Fe3Co2Ni7 (Pmm2), +1.2% isotropic strain within the (001) plane by EAM (force field) -> volume 11.2 A^3/atom
NbSiC2 (P3m1) by PBEsol -> volume 12.2 A^3/atom
Pb2HfZrO6 (P4/mmm) by SevenNet-0 (machine-learned potential) -> volume 14.6 A^3/atom
CuInAl4S8 (R3m) by SevenNet-0 (machine-learned potential) -> volume 18.8 A^3/atom
TaSbO5 (Pm), uniaxial strain ε = +2.4% along [010] by MACE-MPA-0 (machine-learned potential) -> volume 14.5 A^3/atom
LuCoC2 (Amm2) by PET-OMat-S (machine-learned potential) -> volume 11.4 A^3/atom
gamma-molybdenum monocarbide (P-6m2), at 10 GPa by PBEsol -> volume 9.9 A^3/atom
HgGaSeTe (P4/mmm) by PET-OMAD-S (machine-learned potential) -> volume 23.9 A^3/atom
SiGe5N8 (Pm) by PET-OMat-S (machine-learned potential) -> volume 12.3 A^3/atom
PtPdSe4 (P2_1/c), +2% isotropic strain within the (001) plane by rev-vdW-DF2 -> volume 21.5 A^3/atom
TiRh3 (Pm-3m) by RPBE -> volume 14.6 A^3/atom [experiment: volume 13.96 Å³/atom (diffraction)]
hcp lanthanum (P6_3/mmc) by PBEsol -> volume 34.5 A^3/atom [experiment: La (Fm-3m): volume 37.13 Å³/atom (diffraction)]
TiHfO4 (F-43m), -0.5% isotropic strain within the (001) plane by PBEsol+D3(BJ)+SOC -> volume 26.6 A^3/atom
Ta3CN2 (Amm2), +0.75% uniaxial strain along [010] by PBE -> volume 11.7 A^3/atom
Li5PO (F-43m) by PBE -> volume 14.9 A^3/atom
TiBrCl (F-43m) by PBE -> volume 22.6 A^3/atom
PbHfO2S (P4/mmm), at 6 GPa by PET-MAD-S 1.6 (machine-learned potential) -> volume 16.6 A^3/atom
Sr2NbTiO6 (P4/mmm) by PBE -> volume 12.9 A^3/atom
Ta2NbVO10 (Pm) by PBE -> volume 13.8 A^3/atom
Cu6AsPO8 (P23) by SevenNet-0 (machine-learned potential) -> volume 11.3 A^3/atom
pilsenite (Bi4Te3), -3% isotropic strain within the (0001) plane by LDA -> volume 32.2 A^3/atom [experiment: unstrained Bi4Te3 (R-3m): volume 34.22 Å³/atom (diffraction)]
In4GaAlAs6 (Cm) by LDA -> volume 26.0 A^3/atom
Al4C2Ge (R3m), at 3 GPa by PET-OMAD-S (machine-learned potential) -> volume 13.8 A^3/atom
body-centered cubic nickel by LDA -> volume 10.1 A^3/atom [experiment: Ni (Fm-3m): volume 10.94 Å³/atom (293 K, diffraction)]